{"compound": "V4Ni3", "space_group": "P6/mmm", "method": "MACE-MPA-0 (machine-learned potential)", "atomic volume [Å3/atom]": 12.2}
{"compound": "KO₃Br", "space_group": "R3m", "measured": "volume = 16.95 Å³/atom (diffraction)", "method": "r2SCAN meta-GGA", "atomic volume [Å3/atom]": 16.8}
{"compound": "Nb₂MoAl₂", "space_group": "P-1", "method": "DFT (PBEsol)", "atomic volume [Å3/atom]": 16.1}
{"compound": "Cu₃AgHg₂Si₂S₈", "space_group": "P1", "method": "r2SCAN meta-GGA", "atomic volume [Å3/atom]": 20.0}
{"compound": "CaMg₄Ge₃", "space_group": "P4/mmm", "method": "DFT (PBEsol)", "atomic volume [Å3/atom]": 21.7}
{"compound": "WCo₅", "space_group": "P-62m", "method": "r2SCAN meta-GGA", "remark": "doubtful", "atomic volume [Å3/atom]": 11.3}
{"compound": "Ca4Rh4SnSi2GeN4", "space_group": "Pm", "method": "r2SCAN meta-GGA", "atomic volume [Å3/atom]": 16.6}
{"compound": "chromium diarsenide (CrAs₂)", "space_group": "Cmc2₁", "method": "r2SCAN meta-GGA", "atomic volume [Å3/atom]": 15.3}
{"compound": "Mg₂Ag₃In", "space_group": "P-3m1", "method": "PET-OMAD-S (machine-learned potential)", "atomic volume [Å3/atom]": 18.1}
{"compound": "Rb₅CuSb₂", "space_group": "R-3m", "method": "HSE06 hybrid DFT", "atomic volume [Å3/atom]": 40.7}
{"compound": "shandite-type Rh₃In₂S₂", "method": "r2SCAN meta-GGA", "atomic volume [Å3/atom]": 17.8}
{"compound": "LiMnPt₂Sn₂", "space_group": "P-4m2", "method": "r2SCAN+rVV10", "atomic volume [Å3/atom]": 19.6}
{"compound": "scandium monogermanide (ScGe)", "space_group": "Pnma", "method": "DFT (PBEsol)", "atomic volume [Å3/atom]": 18.6}
{"compound": "YSc2Cu", "space_group": "Cmcm", "method": "DFT (PBEsol)", "atomic volume [Å3/atom]": 22.2}
{"compound": "aluminium(II) oxide (AlO)", "space_group": "I4/mmm", "method": "r2SCAN meta-GGA", "atomic volume [Å3/atom]": 12.7}
{"compound": "URuGa", "space_group": "P-62m", "method": "r2SCAN meta-GGA", "remark": "doubtful", "atomic volume [Å3/atom]": 18.3}
{"compound": "Ti5V3N2", "space_group": "I4/mmm", "method": "HSE06 hybrid DFT", "atomic volume [Å3/atom]": 13.3}
{"compound": "Hf₂WAl₃", "space_group": "R-3m", "method": "DFT (PBEsol)", "atomic volume [Å3/atom]": 17.2}
{"compound": "Po₂As₂Se", "space_group": "C2/m", "method": "r2SCAN+D3(BJ)", "atomic volume [Å3/atom]": 27.7}
{"compound": "La₅NS₄", "space_group": "R-3m", "method": "DFT (PBEsol)", "atomic volume [Å3/atom]": 23.0}
{"compound": "TaWS₄", "space_group": "Pmma", "method": "rVV10", "atomic volume [Å3/atom]": 19.3}
{"compound": "Zn₂In₃", "space_group": "P4/mbm", "method": "r2SCAN+SOC", "atomic volume [Å3/atom]": 21.8}
{"compound": "Zn4Cu3Ag", "space_group": "R-3m", "method": "r2SCAN meta-GGA", "atomic volume [Å3/atom]": 13.3}
{"compound": "Bi2GeO5", "space_group": "Cmc21", "measured": "volume = 14.46 Å³/atom (diffraction)", "method": "MACE-MPA-0+D3(BJ) (machine-learned potential)", "atomic volume [Å3/atom]": 14.7}
{"compound": "RuNi₃Si₂", "space_group": "Pmc2₁", "method": "PET-OMat-S (machine-learned potential)", "atomic volume [Å3/atom]": 11.7}
{"compound": "FeBi₂F₈", "space_group": "C2/m", "method": "r2SCAN+rVV10", "atomic volume [Å3/atom]": 14.3}
{"compound": "MgCd₃Hf₄Bi₄", "space_group": "Amm2", "method": "DFT (PBEsol)", "atomic volume [Å3/atom]": 23.9}
{"compound": "Ca₂Ir₂InSn₃", "space_group": "Cm", "method": "DFT (PBEsol)", "atomic volume [Å3/atom]": 21.8}
{"compound": "Sc₃BiS₆", "space_group": "P2₁/m", "method": "r2SCAN meta-GGA", "atomic volume [Å3/atom]": 21.0}
{"compound": "LiCdInSe₃", "space_group": "P1", "method": "TPSSh", "atomic volume [Å3/atom]": 27.4}
{"compound": "PdCu2Sn4", "space_group": "R-3m", "method": "MACE-MPA-0 (machine-learned potential)", "atomic volume [Å3/atom]": 21.2}
{"compound": "Zn₄SbPN₆", "space_group": "Cm", "method": "PET-OMAD-S (machine-learned potential)", "atomic volume [Å3/atom]": 11.6}